Q: What does r2SCAN+D4 give for CuHS [#164]?
A: The electron effective mass is 0.26 m_e.

Task: estimate the r²SCAN result for ThIrAu [I4/mmm].
Answer: mass per unit volume 16.11 g/cm^3, E_coh 6.39 eV per atom and density of states at the Fermi level 0.298 per eV per atom

Task: estimate the HSE06 result for V2O5 [Pnma].
Answer: calculated E_g^dir 3.73 eV
In the lab, V2O5 (Pmmn) shows a smallest direct gap of 2.3 eV (powder, diffuse reflectance).

Q: What does r2SCAN+rVV10 give for Cd5In2Te8 [#119]?
A: The effective hole mass m_h* along the direction of largest mass is 0.67 m_e, the energy separation to the next band at the valence band maximum is 0.07 eV, the minimum interband spacing to the next-higher band over near-edge electron states is 0.12 eV, the minimum energy spacing between the highest and second-highest valence bands near the band edge is 0.00 eV, the energy separation between the CBM and the opposite-spin conduction band edge is 0.00 eV and the absolute VBM offset between spin channels is 0.00 eV.